Benchmark for NbFe6Ge6 (P6/mmm)

### Volume
| source | value | notes |
|---|---|---|
| DFT-PBE | 13.62 Å³/atom | calculated |
| MACE-MPA-0 (machine-learned potential) | 13.65 Å³/atom | calculated |
| PET-OMat-S (machine-learned potential) | 13.54 Å³/atom | calculated |
| DFT-PBEsol | 12.78 Å³/atom | calculated |
| DFT-r2SCAN | 13.61 Å³/atom | calculated |
| SevenNet-0 (machine-learned potential) | 13.63 Å³/atom | calculated |
| expt. | 13.40 Å³/atom | diffraction |

### Lattice constant c
| source | value | notes |
|---|---|---|
| DFT-PBEsol | 7.934 Å | calculated |
| DFT-PBE | 8.088 Å | calculated |
| expt. | 8.013 Å | powder, neutron diffraction |
| expt. | 8.047 Å | powder X-ray diffraction |

### Lattice constant a
| source | value | notes |
|---|---|---|
| DFT-PBEsol | 4.918 Å | calculated |
| DFT-PBE | 5.024 Å | calculated |
| expt. | 5.01 Å | diffraction |
| expt. | 5.013 Å | 300 K, powder neutron diffraction |
| expt. | 5.032 Å | powder X-ray diffraction |